Si2GeC (P-4m2) was studied in r²SCAN+rVV10, where its atomic volume equals 15.1 Å^3/atom.
PdTa2S3Se3 (Cm) was studied in PBE+D3(BJ), where its atomic volume equals 20.0 Å^3/atom.
In experiments on TiNi3 (P63/mmc), the volume is 11.67 Å³/atom (diffraction). gamma′-TiNi3 was studied in MEAM (force field), where its atomic volume equals 12.0 Å^3/atom.
Ge7C (P-43m) was studied in DFT-LDA, where its atomic volume equals 18.9 Å^3/atom.